Simulation summary

[PET-OMat-S+D3(BJ) (machine-learned potential)] tetragonal Cs1 K1 Mg2 Sb2 (P4mm, tetragonal): C44 = 7.51 GPa, polycrystalline Poisson's ratio ν (Hill average) = 0.264, v_L (polycrystal) = 3.122 km/s, aggregate shear-wave velocity V_S = 1.769 km/s, Debye temperature Θ_D from the average sound velocity = 181.7 K
[HSE] trigonal As1 In3 N1 P1 (P3m1, trigonal), at 4 GPa: density of electronic states g(E) within roughly 0.2 eV on either side of the Fermi level = 0.073 states/eV per atom
[HSE] tetragonal Ca1 F2 Mg1 S1 (P4mm, tetragonal): calculated bandgap = 4.77 eV
[GGA-PBEsol] rhombohedral Pb5 Se3 Te2 (R3m, rhombohedral) (remark: without LO-TO splitting): highest Γ-point phonon frequency = 159 cm-1
[GGA-PBEsol] cubic strontium hexafluoroplumbate(IV) (Fm-3m, cubic): Hill-averaged shear modulus G_H = 17.47 GPa, E_Hill = 46.66 GPa, C11 = 125.5 GPa, C12 = 8.06 GPa, C44 = 5.28 GPa
[r²SCAN+D3(BJ)-ATM] Sr4SbCl5 (Immm): volume = 32.2 Å^3/atom
[HSE] trigonal O6 Os2 Sr1 (P-31m, trigonal): E_form = -1.33 eV/atom
[vdW-DF-C09] orthorhombic K2 Li1 Na1 S1 Se1 (Pmm2, orthorhombic), +1% biaxial strain in the (100) plane: ΔE vs. the undeformed cell = 0.854 meV atom⁻¹, mean biaxial stress (tension positive) = 0.536 GPa
[GGA-PBEsol] beta-brass (ZnCu): volume = 12.3 Å^3/atom [lab value: volume 12.77 Å³/atom (diffraction)]
[rSCAN] Mg2RuSn (P63/mmc): density of electronic states g(E) within roughly 0.2 eV on either side of the Fermi level = 0.566 states/eV per atom
[HISS] tetragonal Mn1 Ta2 (I4/mcm, tetragonal) (remark: doubtful): C44 = 87.24 GPa, largest normal-mode wavenumber at the simulation cell's Brillouin-zone center = 351.9 cm-1, polycrystalline Poisson's ratio ν (Hill average) = 0.285, v_L (polycrystal) = 4.465 km/s, aggregate shear-wave velocity V_S = 2.448 km/s, Debye temperature Θ_D from the average sound velocity = 315.5 K
[PET-MAD-S 1.6 (machine-learned potential)] orthorhombic Ge2 Pb3 Se2 Te3 (Imm2, orthorhombic), on the lattice of Pb3Sn2Se2Te3: wavenumber of the lowest-lying optical phonon at the Brillouin zone centre (negative if imaginary) = -113.2 cm-1